formula, symmetry, functional, result, expt.
Rh2FeSn, I4/mmm, r2SCAN+rVV10, total magnetic moment per atom 1.0 μB/atom, "saturation moment per atom 0.925 μB (tetragonally distorted Heusler, 4.2 K)"
ilmenite sodium bismuthate, #148, LAK, atomic volume 14 Å³/atom, volume 14.31 Å³/atom (diffraction)
ZnWO4, P2/c, r2SCANh, ΔEf -2.1 eV per atom, "formation enthalpy -1230.9 kJ/mol (monoclinic, 298 K)"
LaTi2Al20, Fd-3m, HSE06+D3, TD 627 K, -
Sc5Ge3, #193, revPBE, unit cell dimension a 8.017 angstrom; c-axis length 5.954 angstrom, "a = 7.939, c = 5.883 Å (Mn5Si3 type, x-ray diffraction)"
Au2Ho, #139, GGA-PBEsol, atomic volume 20 Å³/atom, volume 20.15 Å³/atom (diffraction)
omeiite (OsAs2), Pnnm, BLYP, atomic volume 18 Å³/atom, volume 16.82 Å³/atom (diffraction)
GdAgGe, P-62m, HSE06+D3, ΔEf -0.8 eV per atom, -
wurtzite aluminum nitride, #186, "PET-OMat, Reuss's bound at 300 K, on a structure that the potential relaxed and DFT didn't", bulk modulus K 184 GPa, bulk modulus 207.9 GPa (hexagonal)
NiHoSb, #216, "HSE06, corrected for spin-orbit coupling", ΔEf -1.1 eV per atom, -
HgBaSe2, #26, r²SCAN, crystal cohesive energy 3.25 eV per atom, -
Ag2CrO4, Pnma, HSEsol, atomic volume 14 Å³/atom, volume 13.99 Å³/atom (diffraction)